DFT results

When CdIn2Te4 (I-4) at ambient pressure is measured, the band gap is 1.26 eV. DD-r²SCANH predicts that defect chalcopyrite cadmium indium telluride (I-4) (under 4 GPa pressure) has a calculated VBM–CBM gap of 1.85 eV.
DFT (r2SCAN) gives WVN (C2/m) a mean distance between the vanadium site and the 3 closest atoms of 2.050 Å.
DFT (PBEsol) predicts that NiCoAl (Cmcm) has a lowest Γ-point phonon frequency excluding acoustic modes (imaginary reported as negative) of 74.73 cm-1.
DFT (PBEsol) gives Lu3InS6 (R3) a cell volume per atom of 22.8 A^3/atom.